Calculated properties

We ran MS-B86bl on Mg substituting for Zn in ZnMoO4 (P2/c) (1 in 8) (remark: doubtful: it includes the strain energy of another functional's geometry) and found that its substitution energy is -3.23 eV.

We ran r2SCAN on CsLi3TaNb3S12 (R-3) and found that its volume is 20.0 Å³ per atom.

We ran PBEsol on O4 V2 Zn1 (No. 141) (remark: not the ground state) and found that its density of states within about 0.4 eV of the Fermi level is 0.651 states/eV per atom, its spin polarisation near the Fermi level is 71.70 % and its largest spin moment on one atom is 1.504 μB. When O4 V2 Zn1 (I41/amd) is measured, the ordered moment is 0.65 μB (for V, 1.8 K, neutron powder diffraction).

We ran PBEsol on a neutral Ge vacancy (site 2 of 7) in C1 Ge13 (No. 119) (cell size N<sub>atoms</sub> = 28) and found that its density of states within about 0.4 eV of the Fermi level is 0.211 states/eV per atom.

When the (1 1 0) face of I1 K2 O6 Y1 (No. 225) (film thickness 8.7 Å) is calculated with HSE06, the computed smallest direct gap is 3.123 eV.

We ran BEEF-vdW on Se1 Zr1 (No. 194) and found that its density of states within about 0.4 eV of the Fermi level is 0.409 states/eV per atom.

When the (0 0 1) face of Bi1 O2 (No. 15) (film thickness 6.6 Å) is calculated with SevenNet-0 (machine-learned potential), the surface energy is 0.61 J/m².

We ran r2SCAN on Sn3SbBi3 (P-1) and found that its density of states within about 0.4 eV of the Fermi level is 0.502 states/eV per atom.